Calculated properties

HSE06 run on wurtzite InN finished: calculated band-gap energy = 0.67 eV [expt.: band gap = 0.7 eV (photoluminescence)]
r²SCAN+U run on CuBe2AlO4 [R-3m] finished: calculated band-gap energy = 3.20 eV
HSE06 run on Tl2In2SiS6 [I4/mcm] finished: calculated band-gap energy = 2.52 eV
DD-r²SCANH with spin-orbit coupling run on Li3SiTe3 [P-31m] finished: calculated band-gap energy = 2.41 eV
r²SCAN+rVV10 run on Ca4Sc7HfZr4AsS23 [P1] finished: calculated band-gap energy = 1.27 eV
HSE06 run on CdO2 [Pnnm] finished: calculated band-gap energy = 2.69 eV
HSE06 run on Sr11Pb4Ti10O35 [I4] finished: calculated band-gap energy = 2.94 eV
DD-r²SCANH with spin-orbit coupling run on Sc2O2(SeO3) [P21/c] finished: calculated band-gap energy = 7.05 eV